Simulation summary

| Crystal | Symmetry | System | experiment | Functional | Remark | Result |
|---|---|---|---|---|---|---|
| AuSn₂ | I4/mcm | - | - | HSE06 | doubtful: it relaxed to a cell whose proportions differ from the given one's by over 8% | softest optical mode frequency at q = 0 (negative if unstable) 22.28 cm^-1 |
| InGa₅Te₃Se₃ | Cm | +2% uniaxial strain along [010] | - | rVV10 | - | softest optical mode frequency at q = 0 (negative if unstable) 40.47 cm^-1 |
| Ga₂AlBSb₄ | P3m1 | +2% biaxial strain in the (0001) plane, other dimensions held | - | MACE-MPA-0 (machine-learned potential) | - | softest optical mode frequency at q = 0 (negative if unstable) 40.11 cm^-1 |
| ordered Mg₀.₅Zn₀.₅O | Pmc2₁ | - | - | PBEsol | - | softest optical mode frequency at q = 0 (negative if unstable) 95.58 cm^-1; mean electronic dielectric constant ε∞ 3.764; n∞ (orientational average) 1.940 |
| CdNSe3 | R-3 | - | - | r2SCAN+D3(BJ) | - | softest optical mode frequency at q = 0 (negative if unstable) 52.85 cm^-1 |
| D019 Sc₃In | - | - | - | HSE06 | - | softest optical mode frequency at q = 0 (negative if unstable) 94.08 cm^-1 |
| FeNi₂Te₄ | C2/m | at 7.5 GPa | - | PET-OMat-S (machine-learned potential) | - | softest optical mode frequency at q = 0 (negative if unstable) 60.52 cm^-1 |
| ordered ZnSe₀.₅Te₀.₅ | P3m1 | - | - | MACE-MPA-0+D3(BJ) (machine-learned potential) | - | softest optical mode frequency at q = 0 (negative if unstable) 42.34 cm^-1 |
| RbY₂TlS₄ | P6̄m2 | - | - | BEEF-vdW | - | softest optical mode frequency at q = 0 (negative if unstable) 37.17 cm^-1 |
| In4P3Sb | Amm2 | - | - | PBEsol | - | softest optical mode frequency at q = 0 (negative if unstable) 32.61 cm^-1 |
| Mo₂N | P6₃/mmc | - | - | HSEsol | - | softest optical mode frequency at q = 0 (negative if unstable) -41.37 cm^-1 |
| TaVNbRu | P4mm | on the lattice of TaVMoRu | - | r2SCAN | - | softest optical mode frequency at q = 0 (negative if unstable) 143.7 cm^-1 |
| Ruddlesden–Popper Sr₄Ti₃O₁₀ | - | +0.5% biaxial strain in the (001) plane | unstrained Sr4Ti3O10 (I4/mmm): electronic permittivity = 4.7 (powder, infrared reflectivity fit) | r2SCAN | - | softest optical mode frequency at q = 0 (negative if unstable) -68.34 cm^-1; mean electronic dielectric constant ε∞ 5.091; n∞ (orientational average) 2.256; double refraction (ne − no) -0.033 |
| Zr₂VMo | Fm3̄m | - | - | AM05 | not the ground state | softest optical mode frequency at q = 0 (negative if unstable) 121.6 cm^-1 |
| ordered Hf₀.₅Ti₀.₅N | Pmma | - | - | PET-OMAD-S (machine-learned potential) | - | softest optical mode frequency at q = 0 (negative if unstable) 147.3 cm^-1 |
| Mo3Sn | P4/mmm | - | - | PBEsol | - | softest optical mode frequency at q = 0 (negative if unstable) -67.02 cm^-1 |
| ordered Si₀.₅Sn₀.₅ | P6₃mc | - | - | PBEsol | - | softest optical mode frequency at q = 0 (negative if unstable) 34.94 cm^-1 |
| Ca₄TeSeF₄ | Cmmm | +2% biaxial strain in the (001) plane | - | PBEsol | - | softest optical mode frequency at q = 0 (negative if unstable) 59.21 cm^-1 |
| GaBr₂ | C2/m | - | - | LDA | doubtful: it relaxed to a cell whose proportions differ from the given one's by over 8% | softest optical mode frequency at q = 0 (negative if unstable) 30.05 cm^-1 |
| In₂ZrF₆ | C2/m | +2% uniaxial strain along [100], other dimensions held | - | r2SCAN | - | softest optical mode frequency at q = 0 (negative if unstable) 32.98 cm^-1; mean electronic dielectric constant ε∞ 3.110; n∞ (orientational average) 1.764 |
| stannite-type Cu₂ZnSnSe₄ | - | -1% biaxial strain in the (110) plane | - | PBEsol | - | softest optical mode frequency at q = 0 (negative if unstable) 54.13 cm^-1 |
| CaMg₂Ga₂ | I4/mmm | - | - | r2SCAN | - | softest optical mode frequency at q = 0 (negative if unstable) 101.2 cm^-1 |
| Hf₂Au₃Zn | P4mm | - | - | MACE-MPA-0 (machine-learned potential) | - | softest optical mode frequency at q = 0 (negative if unstable) 51.27 cm^-1 |
| Pd₂AuSbSn | P3m1 | - | - | PBEsol | - | softest optical mode frequency at q = 0 (negative if unstable) 49.78 cm^-1 |
| Al₂B₂P₃As | P3m1 | - | - | LDA | - | softest optical mode frequency at q = 0 (negative if unstable) 61.71 cm^-1 |
| AlSc₄InN₆ | P3m1 | - | - | PBEsol | - | softest optical mode frequency at q = 0 (negative if unstable) 90.13 cm^-1 |
| In₃Al₄P₄As₃ | R3m | at 4 GPa | - | PBEsol | - | softest optical mode frequency at q = 0 (negative if unstable) 30.35 cm^-1 |
| Ta₃P₅ | Cmcm | +1.5% biaxial strain in the (010) plane | - | PET-MAD-S 1.6 (machine-learned potential) | - | softest optical mode frequency at q = 0 (negative if unstable) 41.19 cm^-1 |
| VPd | Pmma | - | - | r2SCAN | - | softest optical mode frequency at q = 0 (negative if unstable) 63.92 cm^-1 |
| La₂AuZnSi₂ | P6̄m2 | - | - | HSE06 | - | softest optical mode frequency at q = 0 (negative if unstable) 65.66 cm^-1 |
| TaAg₂ | Cmcm | - | - | EAM (force field) | - | softest optical mode frequency at q = 0 (negative if unstable) -27.15 cm^-1 |
| Ga₂Al₂N₃As | Cm | - | - | MACE-MPA-0 (machine-learned potential) | - | softest optical mode frequency at q = 0 (negative if unstable) 110.8 cm^-1 |